Computed values

K₂Ba₅Sb₄ (space group P4̄2m, tetragonal) was studied in r2SCAN meta-GGA, where its V/N equals 50.6 Å3/atom.
Cs2TiSiO5 (space group C2/m) was studied in r2SCAN meta-GGA, where its V/N equals 20.3 Å3/atom.
(H₃O)Na₃(SO₄)₂·H₂O (space group P1, triclinic) (non-spin-polarized) was studied in r2SCAN meta-GGA, where its V/N equals 13.2 Å3/atom.
CrOF3 (space group P42/mnm) was studied in r2SCAN+rVV10, where its V/N equals 11.4 Å3/atom.
Within r2SCAN+rVV10, rubidium calcium chloride (space group R3̄c, rhombohedral) is found to have a V/N of 29.7 Å3/atom.
TiPdGe (space group P-62m) was studied in DFT (PBE), where its V/N equals 15.8 Å3/atom. As measured, it has a volume of 15.52 Å³/atom (293 K, diffraction).
Rb₂PdS₃ (space group P2₁/m, monoclinic) was studied in optB86b-vdW, where its V/N equals 27.5 Å3/atom.
Within r2SCAN+U, Ag3Co2F7 (space group Cm) is found to have a V/N of 13.0 Å3/atom.
Within r2SCAN meta-GGA, L12 TmIn₃ is found to have a V/N of 23.9 Å3/atom. When it is measured, the volume is 23.72 Å³/atom (diffraction).
Ac₂Ir₂In (space group P4/mbm, tetragonal) was studied in r2SCAN meta-GGA, where its V/N equals 26.0 Å3/atom.
K₃Fe₅O₁₀ (space group Cm, monoclinic) was studied in r2SCAN+U, where its V/N equals 13.4 Å3/atom.
CaRh₆P₄ (space group P6̄m2, hexagonal) was studied in r2SCAN meta-GGA, where its V/N equals 14.1 Å3/atom.